rev-vdW-DF2 gives Sn₂CSi (No. 5) a volume of 20.6 Å³/atom.
r2SCAN gives Ca2Mg2AsSe2Cl (Imm2) a volume of 23.6 Å³/atom.
SevenNet-l3i5 (machine-learned potential) gives FeRu₃Pt₈ (No. 12) (remark: not the ground state) a volume of 14.9 Å³/atom.
r2SCAN gives NaLiO₂ (No. 194) a volume of 10.0 Å³/atom.
LDA gives Ni₂Te (No. 63) a volume of 16.2 Å³/atom.
HSE06 predicts that CsRbGeBr₄ (No. 107) has a volume of 38.6 Å³/atom.
mBEEF gives K4BaSnSe2Te2 (Pm) a volume of 44.9 Å³/atom.
HSE06 gives A15 Ta₃Pt a volume of 17.2 Å³/atom.
r2SCAN gives Ga₃AlN₃Sb (No. 8) a volume of 14.5 Å³/atom.
LAK gives ScPdPtZn (No. 216) a volume of 16.6 Å³/atom.
r2SCAN predicts that LaPdSb (F-43m) has a volume of 26.5 Å³/atom.
PBEsol predicts that SrCO₃ (strontium carbonate) (No. 160) (-0.75% biaxial strain in the (11-20) plane) has a volume of 12.5 Å³/atom. In experiments on unstrained SrCO3 (Pnma), the volume is 12.84 Å³/atom (diffraction).
LDA gives ZrGaAl2 (I4/mmm) (at 20 GPa) a volume of 14.7 Å³/atom.
r2SCAN gives Ga₂AlAsSb₂ (No. 44) a volume of 26.8 Å³/atom.
r2SCAN predicts that CaZnSi2N4 (I-4) has a volume of 11.2 Å³/atom.
PET-OMAD-S+D3(BJ) (machine-learned potential) predicts that KNaCu2Se2 (P-3m1) (-1% biaxial strain in the (0001) plane) has a volume of 19.7 Å³/atom.